Task: estimate the r²SCAN result for Pd5AgSe (P4/mmm).
Answer: mean atomic volume 16.2 Å³ per atom

Q: What does GGA-PBEsol give for NiAs-type TiTe (P6₃/mmc) (at 4.5 GPa)?
A: The mean atomic volume is 19.5 Å³ per atom.
Experiment gives TiTe (P63/mmc) at ambient pressure a volume of 20.34 Å³/atom (diffraction).

Q: What does MACE-MPA-0 (machine-learned potential) give for NiPt (P2/m) (+2% uniaxial strain along [001])?
A: The mean atomic volume is 13.6 Å³ per atom.

Q: What does r²SCAN give for Ag₉Li (Pmmm)?
A: The mean atomic volume is 17.1 Å³ per atom.

Q: What does MACE-MPA-0 (machine-learned potential) give for BaSr₂CaZr₂Ti₂O₁₂ (R3m)?
A: The mean atomic volume is 13.8 Å³ per atom.

Task: estimate the r2SCAN+rVV10 result for Hf₂TaSnS₈ (P3m1).
Answer: mean atomic volume 21.8 Å³ per atom

Q: What does r²SCAN give for ZnTe (P6₃/mmc) (at 4 GPa)?
A: The mean atomic volume is 26.7 Å³ per atom.
In the lab, ZnTe (F-43m) at ambient pressure shows a volume of 28.22 Å³/atom (diffraction).

Task: estimate the EAM (force field) result for NiCuAl (Imma) (at 4.5 GPa).
Answer: mean atomic volume 13.2 Å³ per atom

Task: estimate the r²SCAN result for PrAg₇O₁₂ (Im3̄).
Answer: mean atomic volume 12.1 Å³ per atom

Q: What does rSCAN give for TlVBr₆ (F4̄3m)?
A: The mean atomic volume is 33.2 Å³ per atom.

Q: What does r²SCAN give for CuAlTe2 (I-42d)?
A: The mean atomic volume is 27.4 Å³ per atom.

Q: What does r²SCAN give for Li₂HfSSe₂ (C2/m)?
A: The mean atomic volume is 20.9 Å³ per atom.

Task: estimate the GGA-PBEsol result for Li₂C₂N₂SeS (P1) (P1 order with 56% unlike pairs) (remark: doubtful: the cell isn't fully relaxed).
Answer: mean atomic volume 21.7 Å³ per atom

Task: estimate the r²SCAN result for KLiSeO₄ (Imm2) (Imm2 order).
Answer: mean atomic volume 20.5 Å³ per atom

Q: What does PET-OMat-S (machine-learned potential) give for Hf₂Co₃Si₄ (P3̄m1)?
A: The mean atomic volume is 15.2 Å³ per atom.

Q: What does GGA-PBEsol give for Cu₂HgAl₂S₅ (P1) (Cm order with 37% unlike pairs)?
A: The mean atomic volume is 19.8 Å³ per atom.